Task: estimate the rVV10 result for LaHAt₂ (space group No. 194).
Answer: volume 32.0 Å³/atom

Q: What does PET-OMat-S (machine-learned potential) give for In₂Al₃As₅ (space group No. 119)?
A: The volume is 25.8 Å³/atom.

Task: estimate the r²SCAN result for Sn6Se2Te3S (space group C2) (remark: doubtful: the cells may differ in a second way, such as a distortion that only some of them made, so their differences needn't come from the stated change).
Answer: volume 30.2 Å³/atom

Q: What does GGA-PBEsol give for CdSe (space group C2/m)?
A: The volume is 22.3 Å³/atom.
Experimentally, CdSe (P63mc) has a volume of 28.05 Å³/atom (diffraction).

Task: estimate the TM result for Co₂ZrSi₂ (space group No. 69).
Answer: volume 13.2 Å³/atom

Q: What does r²SCAN give for MgHgS₂ (space group No. 31)?
A: The volume is 24.2 Å³/atom.

Q: What does LDA give for CaAgSeCl (space group R-3m)?
A: The volume is 22.6 Å³/atom.

Q: What does GGA-PBEsol give for CaLa2TiO6 (space group R-3)?
A: The volume is 13.4 Å³/atom.

Task: estimate the PET-OMAD-S (machine-learned potential) result for CdHgO₂ (space group No. 166).
Answer: volume 16.3 Å³/atom
Experimentally, CdHgO2 (C2/m) has a volume of 15.04 Å³/atom (diffraction).

Task: estimate the mBEEF result for V5Ge (space group Cmmm) (at 10 GPa).
Answer: volume 12.6 Å³/atom

Task: estimate the GGA-PBEsol result for ScInAl₂N₄ (space group No. 115) ((001) biaxial strain, ε = +2.4%).
Answer: volume 12.7 Å³/atom

Task: estimate the r2SCAN+rVV10 result for TaPt₅ (space group No. 12).
Answer: volume 15.4 Å³/atom